Calculated properties

Within DSH, antimony on the sulfur site (Sb_{S}) in monoclinic Mg₆SSe₅ in No. 12 (1/4 substitution) (remark: doubtful: a hybrid seldom loses a moment, so this one has probably kept a false state from its start) is found to have a calculated largest Eg near the Fermi energy of 1.545 eV, a calculated occupied-unoccupied gap of 0.000 eV, a total spin moment per cell of 0.000 μ_B and a largest local magnetic moment (spin contribution) of 0.000 μ_B.

Within N12, bromine on the tellurium site (Br_{Te}) (site 2 of 5) in monoclinic Cd₂Pb₅Se₂Te₅ in No. 8 (1/15 substitution) is found to have a calculated largest Eg near the Fermi energy of 0.413 eV and a calculated occupied-unoccupied gap of 0.000 eV.

Neutral antisite selenium on the sulfur sublattice (Se_{S}) in rhombohedral BiKSSe in No. 160 (28-atom simulation cell) was studied in r2SCAN, where its calculated largest Eg near the Fermi energy equals 1.618 eV and its calculated occupied-unoccupied gap equals 1.618 eV.

monoclinic K₂H₂VOF₅ in No. 15 was studied in CAM-B3LYP, where its calculated largest Eg near the Fermi energy equals 7.376 eV, its calculated occupied-unoccupied gap equals 7.376 eV and its largest local magnetic moment (spin contribution) equals 1.852 μ_B.

In the lab, ZnCu2I4 (I-42m) shows a band gap of 3.1 eV (film, optical absorption). Within DD-RSH-CAM, tetragonal ZnCu₂I₄ in No. 121 is found to have a calculated largest Eg near the Fermi energy of 4.220 eV and a calculated occupied-unoccupied gap of 4.220 eV.

Tellurium on the phosphorus site (Te_{P}) (next to 8 K and 3 Rb) in trigonal K₅RbP₂ in No. 156 (1/6 substitution) was studied in r2SCAN, where its calculated largest Eg near the Fermi energy equals 0.382 eV and its calculated occupied-unoccupied gap equals 0.000 eV.

RbKTl2Cl4 in P2/m was studied in HSE06, where its calculated largest Eg near the Fermi energy equals 4.579 eV and its calculated occupied-unoccupied gap equals 4.579 eV.

tetragonal Ga₃Cr in No. 136 was studied in HSE06, where its calculated largest Eg near the Fermi energy equals 0.563 eV and its calculated occupied-unoccupied gap equals 0.563 eV.

Within DD-RSH-CAM, monoclinic Sn₂Ge₃Si₇ in No. 6 is found to have a calculated largest Eg near the Fermi energy of 0.821 eV and a calculated occupied-unoccupied gap of 0.821 eV.

Experiment gives Mg2Si (Fm-3m) a band gap of 0.78 eV (optical indirect gap). Mg2Si in Fm-3m was studied in LAK, where its calculated largest Eg near the Fermi energy equals 0.839 eV and its calculated occupied-unoccupied gap equals 0.839 eV.

Within r2SCAN, a neutral vacancy on the tellurium sublattice (V_{Te}) (site 1 of 2) in monoclinic Cd₃Mg₃S₄Te₂ in No. 6 (48-atom simulation cell) is found to have a calculated largest Eg near the Fermi energy of 1.635 eV and a calculated occupied-unoccupied gap of 1.635 eV.

Within r²SCAN50, orthorhombic Nb₃TaN₄ in No. 38 (remark: doubtful: the k-mesh, or the interpolation on it, may be too coarse) is found to have a calculated largest Eg near the Fermi energy of 1.657 eV and a calculated occupied-unoccupied gap of 1.657 eV.

Within AM05, neutral antisite phosphorus on the indium sublattice (P_{In}) (site 1 of 3) in monoclinic In₃P₂As in No. 5 (36-atom simulation cell) is found to have a calculated largest Eg near the Fermi energy of 0.336 eV and a calculated occupied-unoccupied gap of 0.336 eV.

Within HSE06, P substituting for S in CuAlSSe in I212121 (1 in 8) is found to have a calculated largest Eg near the Fermi energy of 1.712 eV, a calculated occupied-unoccupied gap of 0.884 eV, a total spin moment per cell of 1 μ_B and a largest local magnetic moment (spin contribution) of 0.225 μ_B.

Within HSE06, tetragonal SnGe₂N₄ in No. 122 is found to have a calculated largest Eg near the Fermi energy of 2.509 eV and a calculated occupied-unoccupied gap of 2.509 eV.

Within HSE06, chlorine on the tellurium site (Cl_{Te}) (next to 3 In) in monoclinic In₂AgTe₃I in No. 8 (5.56% Cl-doped) is found to have a calculated largest Eg near the Fermi energy of 0.920 eV and a calculated occupied-unoccupied gap of 0.000 eV.

As measured, undoped AgAlO2 (Pna21) has a band gap of 2.83 eV. Rhodium on the silver site (Rh_{Ag}) in β-silver aluminate (1/8 substitution) was studied in r²SCAN0 (remark: doubtful), where its calculated largest Eg near the Fermi energy equals 2.042 eV.

Within r2SCAN, a neutral P vacancy (next to 2 Al and 2 In) in InAl7P3As5 in Cm (48-atom cell) is found to have a calculated largest Eg near the Fermi energy of 1.030 eV and a calculated occupied-unoccupied gap of 0.000 eV.

As measured, undoped KBe2BO3F2 (R32) has an optical gap of 8.43 eV (UV absorption edge). Within r2SCAN, substitutional Rb on the K site in KBe2BO3F2 in R32 (1 in 4) is found to have a calculated largest Eg near the Fermi energy of 6.929 eV and a calculated occupied-unoccupied gap of 6.929 eV.

Within HSE06, orthorhombic Zr₃Ge₂SiN₈ in No. 44 is found to have a calculated largest Eg near the Fermi energy of 2.213 eV and a calculated occupied-unoccupied gap of 2.213 eV.

Within HSEsol, P substituting for Te in a sheet of MoSeTe (1 in 12) is found to have a calculated largest Eg near the Fermi energy of 0.857 eV, a calculated occupied-unoccupied gap of 0.682 eV, a total spin moment per cell of 1 μ_B and a largest local magnetic moment (spin contribution) of 0.211 μ_B.

When undoped PbHfO3 (perovskite, Pbam) is measured, the band gap is 3.4 eV (optical measurement). Within HSE06, N substituting for O (next to 3 Hf) in PbHfO3 in P-1 (1 in 18) (remark: doubtful: a missing or small moment may come from starting with too little spin, or none) is found to have a calculated largest Eg near the Fermi energy of 2.833 eV and a calculated occupied-unoccupied gap of 0.000 eV.

Within PBEsol, a neutral In vacancy in Sc3In2AlN6 in P2/m (24-atom cell) is found to have a calculated largest Eg near the Fermi energy of 0.976 eV and a calculated occupied-unoccupied gap of 0.000 eV.

In experiments on undoped AgCsSe4 (P212121), the band gap is 1.63 eV (optical diffuse reflectance). A neutral vacancy on the selenium sublattice (V_{Se}) (next to 2 Ag and 1 Se) in orthorhombic AgCsSe₄ in No. 19 (24-atom simulation cell) was studied in LDA, where its calculated largest Eg near the Fermi energy equals 0.937 eV and its calculated occupied-unoccupied gap equals 0.937 eV.

orthorhombic AlGaScN₃ in No. 36 was studied in r²SCANh, where its calculated largest Eg near the Fermi energy equals 4.099 eV and its calculated occupied-unoccupied gap equals 4.099 eV.

Scandium on the hafnium site (Sc_{Hf}) (site 2 of 2) in monoclinic Hf₄CaSr₃O₁₂ in No. 6 (1/8 substitution) was studied in AK13, where its calculated largest Eg near the Fermi energy equals 4.983 eV and its calculated occupied-unoccupied gap equals 0.000 eV.

rhombohedral TaLaCa₂O₆ in No. 148 was studied in optB88-vdW, where its calculated largest Eg near the Fermi energy equals 3.757 eV and its calculated occupied-unoccupied gap equals 3.757 eV.

rhombohedral RuNa₄H₆ in No. 167 was studied in DD-PBE0, where its calculated largest Eg near the Fermi energy equals 4.504 eV and its calculated occupied-unoccupied gap equals 4.504 eV.

monoclinic CaP₂N₄ in No. 9 was studied in HSE06, where its calculated largest Eg near the Fermi energy equals 5.018 eV and its calculated occupied-unoccupied gap equals 5.018 eV.

Within r²SCAN+SOC, triclinic SnLiBr₃ in No. 2 is found to have a calculated largest Eg near the Fermi energy of 2.745 eV and a calculated occupied-unoccupied gap of 2.745 eV.

Within DD-PBE0, monoclinic Pb₂YSbO₆ in No. 12 is found to have a calculated largest Eg near the Fermi energy of 3.613 eV and a calculated occupied-unoccupied gap of 3.613 eV.

Within HSE06, gallium on the indium site (Ga_{In}) in double perovskite InOsCa₂O₆ (1/4 substitution) (remark: not the ground state) is found to have a calculated largest Eg near the Fermi energy of 2.035 eV, a calculated occupied-unoccupied gap of 2.035 eV, a total spin moment per cell of 12 μ_B and a largest local magnetic moment (spin contribution) of 1.674 μ_B.